DFT results

Sc4Ti2GeSi3 (space group Amm2, orthorhombic) / PBE / cell volume per atom: 18.3 Å3/atom
Li2SnN2 (space group P-3m1, trigonal) / HSE06 / cell volume per atom: 9.9 Å3/atom
Rb2Nb3Cl9 (space group C2/m, monoclinic) / r2SCAN+rVV10 / cell volume per atom: 26.1 Å3/atom
MnSeO4 (space group Cmcm, orthorhombic) / r2SCAN+U+rVV10 / cell volume per atom: 12.9 Å3/atom [measured: MnSeO4 (Pnma): volume 13.39 Å³/atom (diffraction)]
AcPo (space group Fm-3m) / PBE / cell volume per atom: 40.4 Å3/atom
Ba2CaWO6 (space group C2/m) / PBE / cell volume per atom: 15.2 Å3/atom [measured: Ba2CaWO6 (I4/m): volume 14.81 Å³/atom (diffraction)]
Cs3Li2In3Br12 (space group Pm, monoclinic) / r2SCAN / cell volume per atom: 32.4 Å3/atom
NiMnO(PO4) (space group C2/c, monoclinic) / r2SCAN+U / cell volume per atom: 10.9 Å3/atom
BeB2C2 (space group Cc, monoclinic) / r2SCAN / cell volume per atom: 7.9 Å3/atom
CrVO4-type TiPO4 (space group Cmcm) / r2SCAN / cell volume per atom: 11.2 Å3/atom [measured: volume 11.09 Å³/atom (diffraction)]
LiV2F7 (space group P-1) / r2SCAN / cell volume per atom: 10.7 Å3/atom
Lu2Mn3Se6 (space group C222, orthorhombic) / r2SCAN+rVV10 / cell volume per atom: 24.8 Å3/atom
UAu2Al (space group Pnma, orthorhombic) / PBE / cell volume per atom: 20.6 Å3/atom
Cs2Au3O2Cl (space group R-3m, rhombohedral) / PBE / cell volume per atom: 32.7 Å3/atom
CaCoMnO5 (space group P-1, triclinic) / PBE+U / cell volume per atom: 11.8 Å3/atom
Cs2GeBr6 (space group Fm-3m, cubic) / r2SCAN+rVV10 / cell volume per atom: 33.4 Å3/atom